formula, symmetry, case, functional, remark, result, experimental value
fluorite-type AuIn2, -, +0.5% uniaxial strain along [001], GGA-PBEsol, -, "ρab (phonon-limited, 300 K) 7.839 uOhm cm; c-axis ρe-ph at 300 K 7.701 uOhm cm; λ 0.393; electronic mean free path at T = 300 K 15.29 nm", "unstrained AuIn2 (Fm-3m): resistivity 6.3 μΩ cm (273 K), resistivity 8 μΩ cm (295 K, quoted from Jan et al.)"
delafossite CuAlO2, R-3m, -0.5% biaxial strain in the (0001) plane, GGA-PBEsol, without LO-TO splitting, highest phonon wavenumber at q = 0 (without LO–TO splitting) 759 cm-1, "unstrained CuAlO2 (delafossite, R-3m): highest zone-centre phonon 767 cm⁻¹ (powder, Raman spectroscopy)"
Li2PdSb, F-43m, -, rev-vdW-DF2, -, DOS near EF (about ±0.2 eV) 0.332 states/eV per atom; avg. Fermi velocity vF 7.720 10⁵ m/s, -
Ti2AlN MAX phase, -, -1% biaxial strain in the (0001) plane, GGA-PBEsol, -, DOS near EF (about ±0.2 eV) 0.455 states/eV per atom; energy relative to the unstrained structure 2.920 meV atom⁻¹; mean in-plane stress (negative in compression) -3.615 GPa, -
B2 AlNi, Pm-3m, -, GGA-PBEsol, -, bulk modulus B 174 GPa, bulk modulus 158 GPa
GaBAs2, P-4m2, "+2% biaxial strain in the (001) plane, other dimensions held", GGA-PBEsol, -, energy relative to the unstrained structure 9.117 meV atom⁻¹; mean in-plane stress (negative in compression) 4.041 GPa, -
W, Im-3m, -, r²SCAN, -, average volume per atom 16.0 Å³ per atom, volume 15.85 Å³/atom (diffraction)
ReGa2, P63/mmc, -, LDA, -, DOS near EF (about ±0.2 eV) 0.340 states/eV per atom, -